First-principles data

DFT (r2SCAN) run on Cu4PdTi (space group #216) finished: average volume per atom = 12.7 Å³/atom
DFT (r2SCAN) run on divanadium hydride (space group #141) finished: average volume per atom = 9.5 Å³/atom
DFT (r2SCAN) run on ZrTi (space group P-6m2) finished: average volume per atom = 20.5 Å³/atom
r2SCAN+D4 run on NbTe4I (space group #2) finished: average volume per atom = 33.3 Å³/atom
r2SCAN+rVV10 run on AlTcSi (space group #12) finished: average volume per atom = 13.3 Å³/atom
r2SCAN+rVV10 run on BiAu3K3Sb (space group #160) finished: average volume per atom = 29.8 Å³/atom
r2SCAN+rVV10 run on Sr2Au3Ga8 (space group I4/mmm) finished: average volume per atom = 20.3 Å³/atom
r2SCAN+rVV10 run on delafossite copper indium oxide finished: average volume per atom = 13.5 Å³/atom [experiment: volume = 13.60 Å³/atom (diffraction)]
DFT (r2SCAN) run on BiCaO2Cl (space group #11) finished: average volume per atom = 19.8 Å³/atom
DFT (r2SCAN) run on BeMg2Si3N6 (space group #4) finished: average volume per atom = 9.8 Å³/atom
r2SCAN+rVV10 run on VKBr6 (space group #148) finished: average volume per atom = 28.6 Å³/atom
hybrid DFT (HSE06) run on In2MgBa2As4 (space group #21) finished: average volume per atom = 28.2 Å³/atom
DFT (r2SCAN) run on AuNb3B4 (space group #187) finished: average volume per atom = 11.5 Å³/atom
r2SCAN+rVV10 run on Zn3Te4 (space group C2) finished: average volume per atom = 29.3 Å³/atom
DFT (r2SCAN) run on Bi3Sr (space group #139) finished: average volume per atom = 32.6 Å³/atom
r2SCAN+rVV10 run on Zr2PCl2 (space group R-3m) finished: average volume per atom = 21.4 Å³/atom
r2SCAN+rVV10 run on PbI2 (space group Pnnm) finished: average volume per atom = 43.7 Å³/atom [experiment: PbI2 (R-3m): volume = 41.84 Å³/atom (diffraction)]
DFT (r2SCAN) run on Bi2Au (space group #205) finished: average volume per atom = 28.3 Å³/atom
r2SCAN+rVV10 run on lithium yttrium iodide (space group #5) finished: average volume per atom = 32.9 Å³/atom
r2SCAN+rVV10 run on TlI3 (space group Pnma) finished: average volume per atom = 39.4 Å³/atom
DFT (r2SCAN) run on lithium fluoroborate (space group #20) finished: average volume per atom = 12.9 Å³/atom [experiment: LiBF4 (P3121): volume = 12.67 Å³/atom (200 K, diffraction)]
DFT (r2SCAN) run on LaAgTa2O7 (space group I-4m2) finished: average volume per atom = 14.8 Å³/atom
hybrid DFT (HSE06) run on strontium titanium oxide (space group #167) finished: average volume per atom = 11.8 Å³/atom [experiment: SrTiO3 (Pm-3m): volume = 11.85 Å³/atom (diffraction)]
DFT (PBEsol) run on Hf2CaS4 (space group #10) finished: average volume per atom = 20.7 Å³/atom